compound	symmetry	experiment	functional	result
Mo3SiP2	P-62m	-	r²SCAN	minimum over directions of the r2SCAN phonon-limited resistivity ρ at room temperature 13.33 μΩ·cm; resistivity anisotropy ρ_max/ρ_min (r2SCAN) 1.97; ρph(77 K) from Ziman's formula with r2SCAN 1.89 μΩ·cm; temperature coefficient of the phonon-limited resistivity at room temperature 0.41 % per K; Drude mean free time of electrons at room temperature from the r2SCAN functional 12.1 fs; r2SCAN plasma frequency 4.51 eV
ScTiAlB2	Amm2	-	r²SCAN	minimum over directions of the r2SCAN phonon-limited resistivity ρ at room temperature 18.82 μΩ·cm; resistivity anisotropy ρ_max/ρ_min (r2SCAN) 1.68; ρph(77 K) from Ziman's formula with r2SCAN 1.45 μΩ·cm; temperature coefficient of the phonon-limited resistivity at room temperature 0.48 % per K; Drude mean free time of electrons at room temperature from the r2SCAN functional 15.8 fs; r2SCAN plasma frequency 3.49 eV
CaPd2Au	P4/mmm	-	r²SCAN	minimum over directions of the r2SCAN phonon-limited resistivity ρ at room temperature 5.08 μΩ·cm; resistivity anisotropy ρ_max/ρ_min (r2SCAN) 1.37; ρph(77 K) from Ziman's formula with r2SCAN 1.17 μΩ·cm; r2SCAN phonon-limited TCR at room temperature 0.35 % per K; electron mean free time in the Drude model at room temperature 28.8 fs; r2SCAN plasma frequency 5.24 eV
ZrNi2Al5	I4/mmm	-	r²SCAN	minimum over directions of the r2SCAN phonon-limited resistivity ρ at room temperature 11.41 μΩ·cm; resistivity anisotropy ρ_max/ρ_min (r2SCAN) 2.22; ρph(77 K) from Ziman's formula with r2SCAN 1.60 μΩ·cm; r2SCAN phonon-limited TCR at room temperature 0.388 % per K; Drude mean free time of electrons at room temperature from the r2SCAN functional 19.9 fs; r2SCAN plasma frequency 4.20 eV
Li2MgAu	F-43m	-	r²SCAN	minimum over directions of the r2SCAN phonon-limited resistivity ρ at room temperature 11.77 μΩ·cm; resistivity anisotropy ρ_max/ρ_min (r2SCAN) 1; ρph(77 K) from Ziman's formula with r2SCAN 2.12 μΩ·cm; r2SCAN phonon-limited TCR at room temperature 0.365 % per K; Drude mean free time of electrons at room temperature from the r2SCAN functional 8.3 fs; r2SCAN plasma frequency 7.06 eV
CsBaAu4	P6/mmm	-	r²SCAN	minimum over directions of the r2SCAN phonon-limited resistivity ρ at room temperature 16.28 μΩ·cm; resistivity anisotropy ρ_max/ρ_min (r2SCAN) 5.86; ρph(77 K) from Ziman's formula with r2SCAN 5.19 μΩ·cm; r2SCAN phonon-limited TCR at room temperature 0.34 % per K; electron mean free time in the Drude model at room temperature 14.6 fs; r2SCAN plasma frequency 3.87 eV
β-NbH	-	-	r²SCAN	minimum over directions of the r2SCAN phonon-limited resistivity ρ at room temperature 8.75 μΩ·cm; resistivity anisotropy ρ_max/ρ_min (r2SCAN) 1.19; ρph(77 K) from Ziman's formula with r2SCAN 1.18 μΩ·cm; temperature coefficient of the phonon-limited resistivity at room temperature 0.38 % per K; Drude mean free time of electrons at room temperature from the r2SCAN functional 16.0 fs; r2SCAN plasma frequency 5.73 eV
LiCu2Al	Fm-3m	-	r²SCAN	minimum over directions of the r2SCAN phonon-limited resistivity ρ at room temperature 4.27 μΩ·cm; resistivity anisotropy ρ_max/ρ_min (r2SCAN) 1; ρph(77 K) from Ziman's formula with r2SCAN 0.64 μΩ·cm; r2SCAN phonon-limited TCR at room temperature 0.378 % per K; Drude mean free time of electrons at room temperature from the r2SCAN functional 15.0 fs; r2SCAN plasma frequency 8.74 eV
ScBeC	P-6m2	-	r²SCAN	minimum over directions of the r2SCAN phonon-limited resistivity ρ at room temperature 13.28 μΩ·cm
BaMg2Si2	I4/mmm	-	r²SCAN	minimum over directions of the r2SCAN phonon-limited resistivity ρ at room temperature 59.73 μΩ·cm; resistivity anisotropy ρ_max/ρ_min (r2SCAN) 1.33; ρph(77 K) from Ziman's formula with r2SCAN 8.97 μΩ·cm; r2SCAN phonon-limited TCR at room temperature 0.373 % per K; Drude mean free time of electrons at room temperature from the r2SCAN functional 19.6 fs; r2SCAN plasma frequency 1.96 eV
half-Heusler ZrNiBi	-	-	r²SCAN	minimum over directions of the r2SCAN phonon-limited resistivity ρ at room temperature 51.97 μΩ·cm
TaSiSb	P4/nmm	-	r²SCAN	minimum over directions of the r2SCAN phonon-limited resistivity ρ at room temperature 25.26 μΩ·cm; resistivity anisotropy ρ_max/ρ_min (r2SCAN) 1.53; ρph(77 K) from Ziman's formula with r2SCAN 4.25 μΩ·cm; r2SCAN phonon-limited TCR at room temperature 0.37 % per K; Drude mean free time of electrons at room temperature from the r2SCAN functional 27.0 fs; r2SCAN plasma frequency 2.52 eV
Sc2HfN	P6_3/mmc	-	r²SCAN	minimum over directions of the r2SCAN phonon-limited resistivity ρ at room temperature 124.04 μΩ·cm; resistivity anisotropy ρ_max/ρ_min (r2SCAN) 1.21; ρph(77 K) from Ziman's formula with r2SCAN 20.25 μΩ·cm; r2SCAN phonon-limited TCR at room temperature 0.38 % per K; Drude mean free time of electrons at room temperature from the r2SCAN functional 8.4 fs; r2SCAN plasma frequency 2.10 eV
RbCo2As2	I4/mmm	-	r²SCAN	minimum over directions of the r2SCAN phonon-limited resistivity ρ at room temperature 16.49 μΩ·cm; resistivity anisotropy ρ_max/ρ_min (r2SCAN) 8.07; ρph(77 K) from Ziman's formula with r2SCAN 3.55 μΩ·cm; r2SCAN phonon-limited TCR at room temperature 0.366 % per K; Drude mean free time of electrons at room temperature from the r2SCAN functional 22.0 fs; r2SCAN plasma frequency 3.09 eV
Th2SiAs	P4/mmm	-	r²SCAN	minimum over directions of the r2SCAN phonon-limited resistivity ρ at room temperature 19.59 μΩ·cm; resistivity anisotropy ρ_max/ρ_min (r2SCAN) 1.13; ρph(77 K) from Ziman's formula with r2SCAN 3.32 μΩ·cm; r2SCAN phonon-limited TCR at room temperature 0.37 % per K; Drude mean free time of electrons at room temperature from the r2SCAN functional 15.3 fs; r2SCAN plasma frequency 3.89 eV
LiNi2Sn3	P-6m2	-	r²SCAN	minimum over directions of the r2SCAN phonon-limited resistivity ρ at room temperature 9.41 μΩ·cm; resistivity anisotropy ρ_max/ρ_min (r2SCAN) 3.64; ρph(77 K) from Ziman's formula with r2SCAN 2.18 μΩ·cm; r2SCAN phonon-limited TCR at room temperature 0.357 % per K; Drude mean free time of electrons at room temperature from the r2SCAN functional 14.3 fs; r2SCAN plasma frequency 5.25 eV
CaF	P4/nmm	-	r²SCAN	minimum over directions of the r2SCAN phonon-limited resistivity ρ at room temperature 4.16 μΩ·cm; resistivity anisotropy ρ_max/ρ_min (r2SCAN) 85.47; ρph(77 K) from Ziman's formula with r2SCAN 0.85 μΩ·cm; r2SCAN phonon-limited TCR at room temperature 0.376 % per K; Drude mean free time of electrons at room temperature from the r2SCAN functional 62.1 fs; r2SCAN plasma frequency 3.56 eV
YPd2Al	P6_3/mmc	-	r²SCAN	minimum over directions of the r2SCAN phonon-limited resistivity ρ at room temperature 14.33 μΩ·cm
Li2PdGe	F-43m	-	r²SCAN	minimum over directions of the r2SCAN phonon-limited resistivity ρ at room temperature 10.51 μΩ·cm; resistivity anisotropy ρ_max/ρ_min (r2SCAN) 1; ρph(77 K) from Ziman's formula with r2SCAN 1.80 μΩ·cm; r2SCAN phonon-limited TCR at room temperature 0.37 % per K; electron mean free time in the Drude model at room temperature 8.4 fs; r2SCAN plasma frequency 7.46 eV
LaNiPdAl5	Imm2	-	r²SCAN	minimum over directions of the r2SCAN phonon-limited resistivity ρ at room temperature 11.11 μΩ·cm; resistivity anisotropy ρ_max/ρ_min (r2SCAN) 1.51; ρph(77 K) from Ziman's formula with r2SCAN 1.91 μΩ·cm; r2SCAN phonon-limited TCR at room temperature 0.372 % per K; Drude mean free time of electrons at room temperature from the r2SCAN functional 15.4 fs; r2SCAN plasma frequency 4.91 eV
perovskite CaPdH3	Pm-3m	-	r²SCAN	minimum over directions of the r2SCAN phonon-limited resistivity ρ at room temperature 4.28 μΩ·cm
RbNi2P2	I4/mmm	-	r²SCAN	minimum over directions of the r2SCAN phonon-limited resistivity ρ at room temperature 19.39 μΩ·cm; resistivity anisotropy ρ_max/ρ_min (r2SCAN) 33.50; ρph(77 K) from Ziman's formula with r2SCAN 4.68 μΩ·cm; r2SCAN phonon-limited TCR at room temperature 0.367 % per K; electron mean free time in the Drude model at room temperature 7.5 fs; r2SCAN plasma frequency 4.77 eV
ZrSiS	P4/nmm	plasma energy = 1.08 eV (along c, by polarised reflectivity)	r²SCAN	minimum over directions of the r2SCAN phonon-limited resistivity ρ at room temperature 13.75 μΩ·cm; resistivity anisotropy ρ_max/ρ_min (r2SCAN) 7.42; ρph(77 K) from Ziman's formula with r2SCAN 1.42 μΩ·cm; r2SCAN phonon-limited TCR at room temperature 0.42 % per K; Drude mean free time of electrons at room temperature from the r2SCAN functional 39.8 fs; r2SCAN plasma frequency 2.52 eV
Zr2ZnH2	I4/mmm	-	r²SCAN	minimum over directions of the r2SCAN phonon-limited resistivity ρ at room temperature 40.58 μΩ·cm
ThPt	Cmcm	-	r²SCAN	minimum over directions of the r2SCAN phonon-limited resistivity ρ at room temperature 13.79 μΩ·cm; resistivity anisotropy ρ_max/ρ_min (r2SCAN) 1.22; ρph(77 K) from Ziman's formula with r2SCAN 3.26 μΩ·cm; r2SCAN phonon-limited TCR at room temperature 0.34 % per K; electron mean free time in the Drude model at room temperature 12.6 fs; r2SCAN plasma frequency 5.13 eV
SrNiSb	P-6m2	-	r²SCAN	minimum over directions of the r2SCAN phonon-limited resistivity ρ at room temperature 14.47 μΩ·cm; resistivity anisotropy ρ_max/ρ_min (r2SCAN) 7.33; ρph(77 K) from Ziman's formula with r2SCAN 3.81 μΩ·cm; r2SCAN phonon-limited TCR at room temperature 0.35 % per K; Drude mean free time of electrons at room temperature from the r2SCAN functional 14.2 fs; r2SCAN plasma frequency 4.12 eV
RbReO3	Pm-3m	-	r²SCAN	minimum over directions of the r2SCAN phonon-limited resistivity ρ at room temperature 7.44 μΩ·cm; resistivity anisotropy ρ_max/ρ_min (r2SCAN) 1; ρph(77 K) from Ziman's formula with r2SCAN 0.49 μΩ·cm; r2SCAN phonon-limited TCR at room temperature 0.51 % per K; Drude mean free time of electrons at room temperature from the r2SCAN functional 19.1 fs; r2SCAN plasma frequency 5.87 eV
C49 HfSi2	-	plasma energy = 1.5 eV (Drude parameters from optical data collated by Nava et al.)	r²SCAN	minimum over directions of the r2SCAN phonon-limited resistivity ρ at room temperature 12.09 μΩ·cm; resistivity anisotropy ρ_max/ρ_min (r2SCAN) 3.06; phonon contribution to the electrical resistivity at 77 K (Ziman formula) 1.76 μΩ·cm; r2SCAN phonon-limited TCR at room temperature 0.402 % per K; Drude mean free time of electrons at room temperature from the r2SCAN functional 18.5 fs; r2SCAN plasma frequency 3.97 eV
C15 MgCu2	-	-	r²SCAN	minimum over directions of the r2SCAN phonon-limited resistivity ρ at room temperature 4.67 μΩ·cm; resistivity anisotropy ρ_max/ρ_min (r2SCAN) 1; ρph(77 K) from Ziman's formula with r2SCAN 0.71 μΩ·cm; r2SCAN phonon-limited TCR at room temperature 0.365 % per K; Drude mean free time of electrons at room temperature from the r2SCAN functional 17.5 fs; r2SCAN plasma frequency 7.74 eV
L12 LaPd3	Pm-3m	-	r²SCAN	minimum over directions of the r2SCAN phonon-limited resistivity ρ at room temperature 7.79 μΩ·cm; resistivity anisotropy ρ_max/ρ_min (r2SCAN) 1; ρph(77 K) from Ziman's formula with r2SCAN 1.54 μΩ·cm; r2SCAN phonon-limited TCR at room temperature 0.35 % per K; electron mean free time in the Drude model at room temperature 29.5 fs; r2SCAN plasma frequency 4.61 eV
ThCr2Si2-type ScCo2Si2	-	-	r²SCAN	minimum over directions of the r2SCAN phonon-limited resistivity ρ at room temperature 9.05 μΩ·cm; resistivity anisotropy ρ_max/ρ_min (r2SCAN) 2.09; ρph(77 K) from Ziman's formula with r2SCAN 1.39 μΩ·cm; temperature coefficient of the phonon-limited resistivity at room temperature 0.40 % per K; Drude mean free time of electrons at room temperature from the r2SCAN functional 20.5 fs; r2SCAN plasma frequency 4.15 eV
CrB-type ZrSi	-	-	r²SCAN	minimum over directions of the r2SCAN phonon-limited resistivity ρ at room temperature 11.42 μΩ·cm; resistivity anisotropy ρ_max/ρ_min (r2SCAN) 1.31; ρph(77 K) from Ziman's formula with r2SCAN 1.29 μΩ·cm; temperature coefficient of the phonon-limited resistivity at room temperature 0.40 % per K; Drude mean free time of electrons at room temperature from the r2SCAN functional 27.1 fs; r2SCAN plasma frequency 3.67 eV